First-principles data

AlInSe3 (P6_1); HSE06; computed minimum direct band gap: 2.72 eV
Er2CuGe4O12 (P-1); HSE06 (remark: 4f levels left out); computed minimum direct band gap: 4.60 eV; computed band-gap energy (incl. SOC): 4.29 eV
monoclinic Nb2SrO6; HSE06; computed minimum direct band gap: 4.54 eV; computed band-gap energy (incl. SOC): 4.53 eV; vs measured: band gap 4.18 eV (powder, UV-vis diffuse reflectance absorption edge)
CrTiSbO6 (P42nm); r2SCAN+U; computed minimum direct band gap: 2.13 eV; computed band-gap energy (incl. SOC): 2.13 eV
antiferroelectric orthorhombic HfPbO3; HSE06; computed minimum direct band gap: 3.91 eV; calculated density: 10.18 g/cm^3; energy relative to the most stable decomposition products: 33 meV atom⁻¹; vs measured: band gap 3.4 eV (perovskite, optical measurement)
SrNd2Al2O7 (I4/mmm); HSE06 (remark: 4f levels left out); computed minimum direct band gap: 5.18 eV
VBiSr2O6 (Cmc2_1); HSE06; computed minimum direct band gap: 4.25 eV; calculated density: 5.27 g/cm^3; energy relative to the most stable decomposition products: -15 meV atom⁻¹
InZn3AgS5 (P1); HSE06; computed minimum direct band gap: 2.44 eV